Calculated properties

crystal, symmetry, case, theory, result, measured
InAl2GaO6 (indium aluminum gallium oxide), R3, -, r2SCAN meta-GGA, a-axis length 5.008 angstrom; c-axis length 13.33 angstrom, -
CsBrF6, R-3, -, DFT (PBEsol), a-axis length 7.983 angstrom; c-axis length 8.020 angstrom; calculated density 3.678 g/cc; mean nearest-neighbour (NN) spacing 2.046 angstrom; min. internuclear distance 1.890 angstrom, "a = 7.799, c = 7.963 Å (diffraction)"
HfCoNiSi2 (hafnium cobalt nickel silicide), I-4m2, -, DFT (PBEsol), a-axis length 3.691 angstrom; c-axis length 9.630 angstrom, -
IrCo3Si4 (iridium cobalt silicide), R3, "Au substitutional on Ir (Au(Ir)), substitution level 1/4", r2SCAN meta-GGA, a-axis length 6.352 angstrom; c-axis length 7.847 angstrom; mean dopant–neighbour distance over the 13 closest atoms 2.633 angstrom; atomic volume change ΔΩ/Ω0 1.093 %, -
HfTiO4 (hafnium titanate), I-4m2, "In substitutional on Hf (In(Hf)), substitution level 1/5", DFT (PBEsol), a-axis length 3.882 angstrom; c-axis length 10.11 angstrom; mean dopant–neighbour distance over the 6 closest atoms 2.148 angstrom; atomic volume change ΔΩ/Ω0 1.004 %, -
CoAgCu2Al6 intermetallic, P3m1, "Cd substitutional on Cu (Cd(Cu)) (next to 3 Ag and 8 Al), substitution level 1/6", DFT (PBEsol), a-axis length 4.174 angstrom; c-axis length 10.13 angstrom; mean dopant–neighbour distance over the 11 closest atoms 2.761 angstrom; atomic volume change ΔΩ/Ω0 2.911 %, -
α-lithium nitride, -, "Se substitutional on N (Se(N)), (0001)-oriented, in-plane biaxial strain of +1%, 1 of 8 sites doped", DFT (PBE), a-axis length 3.671 angstrom; c-axis length 4.041 angstrom; mean dopant–neighbour distance over the 8 closest atoms 2.358 angstrom; atomic volume change ΔΩ/Ω0 4.656 %, -
ZrPtSi2 (zirconium platinum silicide), Pmn2_1, -, DFT (PBEsol), a-axis length 4.070 angstrom; lattice constant b 5.753 angstrom; c-axis length 5.292 angstrom; calculated density 9.177 g/cc; mean nearest-neighbour (NN) spacing 2.575 angstrom; min. internuclear distance 2.511 angstrom, -
gamma-copper(I) bromide, F-43m, "S substitutional on Br (S(Br)), substitution level 1/16", r2SCAN meta-GGA, a-axis length 5.631 angstrom; mean dopant–neighbour distance over the 4 closest atoms 2.162 angstrom; atomic volume change ΔΩ/Ω0 -1.352 %, -
SrCu2Sb2 (strontium copper antimonide), Cmme, "Mn substitutional on Cu (Mn(Cu)) (4-fold site), substitution level 1/12", DFT (PBEsol), a-axis length 6.394 angstrom; lattice constant b 6.436 angstrom; c-axis length 10.67 angstrom; mean dopant–neighbour distance over the 4 closest atoms 2.650 angstrom; atomic volume change ΔΩ/Ω0 0.490 %, -
zinc-blende gallium phosphide, -, "Se substitutional on P (Se(P)), doped with 6.25% selenium", DFT (PBE), a-axis length 5.537 angstrom; mean dopant–neighbour distance over the 4 closest atoms 2.564 angstrom; atomic volume change ΔΩ/Ω0 1.840 %, -
IrPdSi2 (iridium palladium silicide), Pmn2_1, "Zn substitutional on Pd (Zn(Pd)), doped with 25% zinc", DFT (PBEsol), a-axis length 3.545 angstrom; lattice constant b 5.428 angstrom; c-axis length 5.971 angstrom; mean dopant–neighbour distance over the 10 closest atoms 2.641 angstrom; atomic volume change ΔΩ/Ω0 0.341 %, -
InGaZnO4 (IGZO), R3m, "Sn substitutional on Ga (Sn(Ga)), substitution level 1/4", DFT (PBEsol), a-axis length 3.361 angstrom; c-axis length 25.96 angstrom; mean dopant–neighbour distance over the 5 closest atoms 2.035 angstrom; atomic volume change ΔΩ/Ω0 3.669 %, -
normal spinel nickel aluminate, -, -, DFT (PBEsol), a-axis length 8.069 angstrom, a = 8.05 Å (spinel)
manganese aluminate spinel, Fd-3m, "Bi substitutional on Mn (Bi(Mn)), substitution level 1/8", r2SCAN meta-GGA, a-axis length 8.258 angstrom; mean dopant–neighbour distance over the 4 closest atoms 2.203 angstrom; atomic volume change ΔΩ/Ω0 2.538 %, -
InGa2AlO6 (indium gallium aluminum oxide), R3, "Si substitutional on Ga (Si(Ga)) (site 2 of 2), substitution level 1/8", DFT (PBE), a-axis length 5.104 angstrom; c-axis length 13.93 angstrom; mean dopant–neighbour distance over the 6 closest atoms 1.838 angstrom; atomic volume change ΔΩ/Ω0 0.203 %, -